Simulation summary

When KFeAsO4 [P212121] is calculated with PBE+U, the a-axis lattice constant is 5.264 Å, the unit-cell parameter b is 8.583 Å and the cell parameter along the c axis is 10.36 Å.
When RuNbN2 [P4/mmm] (at 9 GPa) is calculated with PET-MAD-S 1.6 (machine-learned potential), the lowest optical phonon frequency at Γ (imaginary shown as negative) is -225.7 cm⁻¹.
We ran DFT (r2SCAN) on the La-Ag compound LaAg2 [P6/mmm] (at the lattice parameters of LaCu2) and found that its calculated bandgap energy is 0.00 eV.
We ran DFT (PBE) on Ga6N5P [Cm] (under biaxial strain of +1% in the (001) plane) and found that its calculated bandgap energy is 0.00 eV.
When MgPbZn2Te4 [P-4m2] is calculated with MACE-MPA-0 (machine-learned potential), the ΔE_f is -0.49 eV atom⁻¹.
When Al3PAs2 [P3m1] (+1% biaxial strain in the (0001) plane) is calculated with GFN1-xTB (tight binding), the total energy per atom referenced to zero strain is 1.844 meV/atom and the average in-plane stress (tensile positive) is 1.347 GPa.
We ran DFT (PBEsol) on SnCdO2 (tin cadmium oxide) [P4/nmm] and found that its calculated direct gap E_g,dir is 1.310 eV.
We ran PBE+U on Ag5MnF8 (silver manganese fluoride) [P-1] and found that its calculated E_CBM − E_VBM over the mesh k-points only (may exceed the true E_g, taken as 0 if below 0.1 eV) is 0.84 eV.
We ran CHGNet 0.3.0 (machine-learned potential) on scheelite-type HfGeO4 and found that its volume is 10.6 Å³ per atom. As measured, HfGeO4 (I41/a) has a volume of 10.34 Å³/atom (diffraction).
We ran SCAN on Heusler LiAg2Sn and found that its electronic density of states near the Fermi level (within about 0.2 eV) is 0.225 states/eV per atom and its mean Fermi velocity ⟨v_F⟩ is 12.34 10⁵ m/s.
When Ni2In3 [P-3m1] (+1% biaxial strain in the (0001) plane) is calculated with r2SCAN+rVV10, the electronic density of states near the Fermi level (within about 0.2 eV) is 0.346 states/eV per atom.
When SnSi5C6 [C2] is calculated with DFT-LDA, the electron effective mass m* is 0.29 m0.